B1 Ga3 N8 Sc4 (Pm)
functional: PBE
Sc-site bond length averaged over the 4 nearest neighbours: 2.092 Å

S6 Sn2 Zr1, 2D sheet, under an in-plane biaxial strain of +1%
functional: PBE
IP: 6.70 eV

beta-silicon nitride, at a pressure of 10 GPa
functional: RPBE
calculated bandgap: 4.45 eV
observed: Si3N4 (amorphous) at ambient pressure: band gap = 5.0 eV (stoichiometric)

Al1 Au1 B7 Ru3 (Pm)
functional: PET-OMat-S (machine-learned potential)
formation enthalpy: -0.01 eV atom⁻¹

Rb2ZrCl6 (rubidium hexachlorozirconate) (Fm-3m), lattice fixed to that of Cs2ZrCl6
functional: PBEsol
mean electronic dielectric constant ε_∞: 2.634
n_∞ (orientational average): 1.623
double refraction (n_e − n_o): 0.000

Au1 Cs2 I6 Tl1 (P4/mmm), at a pressure of 4 GPa
functional: r2SCAN
calculated bandgap: 0.00 eV

S4 Se2 Sn2 Ti1 (P3m1), strained +2.25% in shear between [1-100] and [0001]
functional: rev-vdW-DF2
E(ε) − E(0): 0.333 meV/atom
tangential stress: 0.230 GPa

anatase-type tin dioxide
functional: vdW-DF
volume per atom: 15.2 Å³ per atom
observed: SnO2 (P42/mnm): volume = 11.92 Å³/atom (diffraction)

Cu1 K1 S3 Zr1 (Cmcm)
functional: PBE
calculated bandgap: 0.64 eV
observed: optical gap = 1.4 eV (at an unstated temperature, by diffuse reflectance, on a powder)

In4 N8 Sc3 Y1 (P3m1)
functional: HSE06
calculated direct gap E_g,dir: 1.950 eV

GeSiC2 (R3m), at 3 GPa
functional: PET-OMAD-S+D3(BJ) (machine-learned potential)
volume per atom: 11.3 Å³ per atom

Cd1 Sb2 Sn1 (R3m)
functional: PBE
formation enthalpy: -0.02 eV atom⁻¹

Al2 Ga1 Sb3 (P3m1)
functional: PBEsol
lattice parameter a: 4.350 Å
c: 10.65 Å
D_calc: 4.653 g/cm³
mean nearest-neighbour (NN) spacing: 2.659 Å

wurtzite gallium nitride, strained +5.4% in shear between [0001] and [11-20]
functional: PBE
E(ε) − E(0): 9.548 meV/atom
tangential stress: 4.811 GPa

W2Si3Ge (Amm2), +2.4% biaxial strain in the (001) plane
functional: PBEsol
volume per atom: 14.3 Å³ per atom

Ga1 Mn3 (Pm-3n), +1% [111] uniaxial strain, lateral dimensions fixed
functional: PET-OMat-S (machine-learned potential)
E(ε) − E(0): 1.047 meV/atom
uniaxial stress (tension positive): 2.841 GPa

Ge2As2Te5 (P-3m1), -1.2% biaxial strain in the (0001) plane
functional: LDA
calculated bandgap: 0.32 eV

Ba1 Sn5 (P6/mmm)
functional: PBE
formation enthalpy: -0.31 eV atom⁻¹

AgBiCl4, sheet
functional: PBE
IP: 6.21 eV

Al2 Co1 Cu1 (P4/mmm)
functional: r2SCAN
total magnetic moment per atom: 0.16 Bohr magnetons per atom

O6 Re1 W1 (P4/mmm), biaxial ε_∥ = -0.75%, (001) plane
functional: PBE
lattice parameter a: 5.333 Å
c: 3.803 Å
D_calc: 7.154 g/cm³
mean nearest-neighbour (NN) spacing: 1.879 Å
min. W–1NN distance: 1.901 Å
largest W–ligand distance in the first coordination shell: 1.906 Å

WGe2 (I4/mmm)
functional: PBE+rVV10L
DOS within ~0.2 eV of E_F: 0.263 states/eV per atom
average band velocity magnitude at E_F: 4.619 10⁵ m/s

SiO2 (silica) (Pna21), ε_[001] = +0.8%, uniaxial
functional: HSE06@PBE
calculated bandgap: 7.52 eV
observed: unstrained SiO2 (phase not stated): band gap = 9.0 eV (indirect)

Au1 P1 S4 (I-4)
functional: PBE
formation enthalpy: -0.03 eV atom⁻¹